At the AM05 level, orthorhombic TiSi<sub>3</sub>C<sub>4</sub> (Pmm2) shows a mean atomic volume of 11.1 Å3/atom.

According to revTPSS, cubic ZrN (-1.2% uniaxial strain along [001]) has a mean atomic volume of 11.9 Å3/atom. As measured, unstrained ZrN (Fm-3m) has a volume of 11.99 Å³/atom (diffraction).